- Co3Zn (space group P-6m2): HSE06 hybrid DFT electronic density of states near the Fermi level (within about 0.4 eV) 0.364 states/eV per atom, electron spin polarization in an energy window around E_F -39.46 %, c11 -260.8 GPa, c12 405.4 GPa, c13 37.13 GPa, c33 258.0 GPa
- Co2FePt (space group P4/mmm), neutral point defect V_Fe, 32-atom supercell, referenced to the pure elements: BEEF-vdW (remark: doubtful: it includes the strain energy of another functional's geometry) E_f 1.85 eV
- Br3FrRb2 (10-10) (space group P-3m1), 12.8 Å thick: r2SCAN+SOC (remark: doubtful: it includes the strain energy of another functional's geometry) surface energy 0.30 J/m2
- MoS2TaTe2 (space group Pm): rVV10 bulk modulus B 40 GPa
- Pd3Ti (100) (space group I4/mmm), 3.9 Å thick: HSE06 hybrid DFT calculated band gap E_g 0.00 eV
- Cd8Mg2S6SeTe3 (space group Pm): PBEsol+D3(BJ) (remark: doubtful: it includes the strain energy of another functional's geometry) formation energy -0.58 eV atom⁻¹
- Ag5Al (space group Cmmm), (010) surface, 18.1 Å film: HISS work function Φ 4.12 eV
- Al2In (space group P-3m1), point defect Ge_Al, 1 out of 18: AM05 (remark: doubtful: it includes the strain energy of another functional's geometry) substitution energy E_sub 0.11 eV
- Ga3InSSe3, neutral point defect V_S in a sheet, supercell of 48 atoms: optB88-vdW calculated width of the largest electronic gap close to E_F 0.916 eV, calculated energy gap between occupied and unoccupied states 0.916 eV
- α-titanium aluminum carbide 312, point defect P_C, 1 out of 16: r2SCAN meta-GGA lattice parameter along the a axis 3.095 Å, c 18.66 Å, average distance from the dopant site to its 6 nearest neighbors 2.288 Å, atomic volume change ΔΩ/Ω_0 1.859 %
- CsMnTe2 (space group P-1), neutral Te vacancy (8-fold site), 32-atom cell, from the pure elements: DFT (PBEsol) E_f 1.30 eV
- Al2Y3Zn9 (space group C2/m): HISS electronic density of states near the Fermi level (within about 0.4 eV) 0.349 states/eV per atom
- MoIr3Co2 (space group P-1): PBEsol+DMFT highest long-lived on-site d-electron moment in the paramagnetic (PM) phase 0.445 μB, largest instantaneous d-shell magnetic moment 1.757 μB, quasiparticle mass renormalization 1.437
- Al4FeGa2Y2 (space group I4/mmm): r2SCAN meta-GGA (remark: doubtful) Voigt–Reuss–Hill shear modulus 28.53 GPa, aggregate Young's modulus Y (VRH) 77.12 GPa, highest Γ-point phonon frequency of the simulation cell 353.6 1/cm, orbital moment m_orb of the most strongly magnetic element 0.052 μB, enthalpy of mixing ΔH_mix from the Fm-3m end members Y2FeGa6 and Y2FeAl6 0.544 meV/atom, ν_H 0.352
- Al3Co4Fe (110) (space group P4/mmm), 10.0 Å thick: DFT (PBEsol) surface energy 2.44 J/m2
- CaIrO3 (calcium iridate) (space group R-3), (0001) face, 4.8 Å thick: optB88-vdW calculated band gap E_g 0.00 eV; vs lab value: bulk CaIrO3 (post-perovskite, Cmcm): band gap 0.34 eV (resistivity)
- MoS6Te4W4 (space group Cm): HSE06+D3(BJ) (remark: doubtful: it includes the strain energy of another functional's geometry) formation energy -0.63 eV atom⁻¹
- K2TeBr4I2 (space group C2/m), (001) surface, 19.3 Å film: HSE06 hybrid DFT calculated smallest direct gap 2.671 eV
- Pt2CoNiAl6 (space group Pm): DFT (PBEsol) formation energy -0.76 eV atom⁻¹
- GdLa2O3, slab model of the (10-10) surface, around 9 Å in thickness, indices relative to the ordered structure's axes, outermost La exchanged for Lu: HSEsol calculated band gap E_g 0.00 eV
- Pt3S2Se2Te2 (space group Cm), neutral Te vacancy (site 2 of 2), 36-atom cell: HSEsol electronic density of states near the Fermi level (within about 0.4 eV) 0.204 states/eV per atom
- AuTlSb (space group Pna21), neutral Au vacancy (site 2 of 2), 24-atom cell, from the pure elements: HSE06 hybrid DFT (remark: doubtful: it includes the strain energy of another functional's geometry) E_f 0.73 eV
- Hf2P2Pd (10-10) (space group P6_3/mmc), 13.5 Å thick: HSE06 hybrid DFT work function Φ 3.79 eV
- Sc4Co2Au (space group R-3m), (0001) surface, 21.3 Å film: r2SCAN+rVV10 surface energy 1.42 J/m2
- Nb3MnSe6 (space group P6322), Ti substituting for Nb (site 2 of 2), 1 in 12: r2SCAN meta-GGA (remark: doubtful: the average over energy may be far from the value at the Fermi level itself, and can even change the other way) electron spin polarization in an energy window around E_F 44.73 %
- Ba3LaO9Sn2 (space group P-3m1): r2SCAN+rVV10 electronic density of states near the Fermi level (within about 0.4 eV) 0.672 states/eV per atom
- AsIn6P5 (space group Pmm2), neutral point defect V_P (site 3 of 3), 24-atom supercell, referenced to the pure elements: HSE06 hybrid DFT (remark: doubtful: it includes the strain energy of another functional's geometry) E_f 2.84 eV
- Ag2GaInTe4 (space group I-42m), neutral point defect V_Te, 32-atom supercell, referenced to the pure elements: HSE06 hybrid DFT (remark: doubtful: it includes the strain energy of another functional's geometry) E_f 2.33 eV
- In4GaNAs4 (space group I-4), (100) surface, 18.2 Å film: HSE06 hybrid DFT calculated band gap E_g 1.06 eV
- IrV3 (110) (space group Fm-3m), 6.3 Å thick: r2SCAN meta-GGA electronic density of states near the Fermi level (within about 0.2 eV) 1.154 states/eV per atom
- Cr6Ge5NbSn (space group P-6m2): TM (remark: doubtful: it includes the strain energy of another functional's geometry) formation energy -0.10 eV atom⁻¹
- Au5Cs4K (110) (space group P4/mmm), 11.7 Å thick: HSE06 hybrid DFT E_vac − E_CBM 2.21 eV